{"compound": "Ta₂Zr₃CN₄", "space_group": "I4/mmm, No. 139", "method": "PET-MAD-S 1.6 (machine-learned potential)", "lowest optical phonon at the zone centre (negative if imaginary) [cm⁻¹]": 21.34}
{"compound": "ordered PtSb₀.₅As₀.₅", "space_group": "P-6m2, No. 187", "system": "ε_biax = +2% in the (0001) plane", "method": "SevenNet-0 (machine-learned potential)", "volume [Å³ per atom]": 20.3}
{"compound": "ReSSe", "space_group": "R3m, No. 160", "method": "optB88-vdW", "remark": "without LO-TO splitting", "top optical phonon [cm⁻¹]": 352}
{"compound": "tantalum ditelluride", "space_group": "R-3m, No. 166", "system": "-3% [11-20] uniaxial strain", "method": "PBE+D3(BJ)", "lowest optical phonon at the zone centre (negative if imaginary) [cm⁻¹]": 109.5}
{"compound": "LiIrIn₂", "space_group": "Fm-3m, No. 225", "method": "vdW-DF-cx", "bulk modulus [GPa]": 112}
{"compound": "BaReSbBi", "space_group": "I4/mmm, No. 139", "method": "DFT (PBEsol)", "remark": "doubtful", "density of states within about 0.2 eV of the Fermi level [states/eV per atom]": 0.674}
{"compound": "Ti₂NbN₃", "space_group": "P-3m1, No. 164", "system": "ε_biax = +1.2% in the (0001) plane", "method": "DFT (PBE)", "volume [Å³ per atom]": 10.1}
{"compound": "Fe₂CoNi", "space_group": "P4/mmm, No. 123", "method": "EAM (force field)", "shear modulus (Hill average) [GPa]": 54.23, "Young's modulus (Hill average) [GPa]": 145.9, "elastic constant C11 [GPa]": 177.3, "elastic constant C12 [GPa]": 145.8, "elastic constant C13 [GPa]": 146.4, "elastic constant C33 [GPa]": 177.9}
{"compound": "In₂GaAlP₄", "space_group": "P-42m, No. 111", "method": "MACE-MPA-0 (machine-learned potential)", "energy of formation [eV per atom]": -0.37}
{"compound": "Fe₈PtNi₃", "space_group": "P-3m1, No. 164", "method": "EAM (force field)", "volume [Å³ per atom]": 11.7}
{"compound": "In₂AlAs₃", "space_group": "P3m1, No. 156", "system": "-3.6% [11-20] uniaxial strain", "method": "DFT (PBEsol)", "lattice constant a [Å]": 4.207, "lattice constant c [Å]": 10.37, "density [g/cm³]": 5.159, "mean distance to the nearest neighbour [Å]": 2.525, "shortest distance from In to its first shell of neighbours [Å]": 2.583, "longest distance from In to its first shell of neighbours [Å]": 2.634}
{"compound": "ScInO₃", "space_group": "R3c, No. 161", "method": "RPBE", "remark": "without LO-TO splitting", "top optical phonon [cm⁻¹]": 589}
{"compound": "KNaGeF₆", "space_group": "F-43m, No. 216", "system": "ε_biax = -1% in the (001) plane", "method": "GW (G₀W₀@PBE)", "calculated band gap [eV]": 10.41}
{"compound": "CrMoO6", "space_group": "P4mm", "system": "on the lattice of WMoO6", "method": "DFT (LDA)", "remark": "doubtful", "calculated band gap [eV]": 0.00}
{"compound": "BaCaSn₂O₆", "space_group": "P4/mmm, No. 123", "method": "DFT (PBEsol)", "remark": "doubtful", "hole mass (harmonic mean over directions) [m_e]": 1.030}
{"compound": "ordered MoSe₁.₂₅S₀.₇₅", "space_group": "Cm, No. 8", "system": "-1% [010] uniaxial strain", "method": "PET-MAD-S 1.6+D3(BJ) (machine-learned potential)", "volume [Å³ per atom]": 19.6}
{"compound": "MgSnS₂", "system": "ultrathin sheet, uniaxial strain of +4% parallel to the shortest primitive vector, no Poisson relaxation", "method": "GLLB-SC", "mean electron mass [electron masses]": 0.33}
{"compound": "Hf₄Cr₃N₇", "space_group": "C2/m, No. 12", "method": "SevenNet-l3i5 (machine-learned potential)", "remark": "without LO-TO splitting", "top optical phonon [cm⁻¹]": 536}
{"compound": "manganese bismuth", "space_group": "P6₃/mmc, No. 194", "system": "ε_biax = +2.4% in the (0001) plane, all other strains zero", "method": "DFT (PBEsol)", "density of states within about 0.2 eV of the Fermi level [states/eV per atom]": 0.477, "mean Fermi velocity [10⁵ m/s]": 5.412, "spin polarisation near the Fermi level [%]": 6.83, "largest spin moment on one atom [μB]": 3.365, "mean in-plane stress, positive in tension [GPa]": 3.325, "experiment": "unstrained MnBi (P63/mmc): ordered moment 3.5 μB (single crystal, for Mn, 300 K, single-crystal neutron diffraction)"}
{"compound": "CoCu2", "space_group": "Fm-3m", "method": "DFT (r2SCAN)", "density of states within about 0.2 eV of the Fermi level [states/eV per atom]": 0.382, "mean Fermi velocity [10⁵ m/s]": 7.300, "spin polarisation near the Fermi level [%]": -28.45, "largest spin moment on one atom [μB]": 1.948}
{"compound": "P₂MoO₈", "space_group": "Pnnm, No. 58", "method": "HSE06@PBE", "calculated band gap [eV]": 2.86}
{"compound": "ScPb₂NbO₆", "space_group": "Pmm2, No. 25", "system": "ε_biax = -1.5% in the (010) plane", "method": "DFT (PBE)", "energy relative to the unstrained cell [meV/atom]": 3.300, "mean in-plane stress, positive in tension [GPa]": -2.506}
{"compound": "LuSbAs", "space_group": "C2, No. 5", "method": "PET-OMat-S (machine-learned potential)", "energy of formation [eV per atom]": -0.73}
{"compound": "LiNiO2", "space_group": "C2/m", "method": "DFT (PBEsol)", "remark": "doubtful: it includes the strain energy of another functional's geometry", "energy relative to the R-3m structure [meV/atom]": -2.30}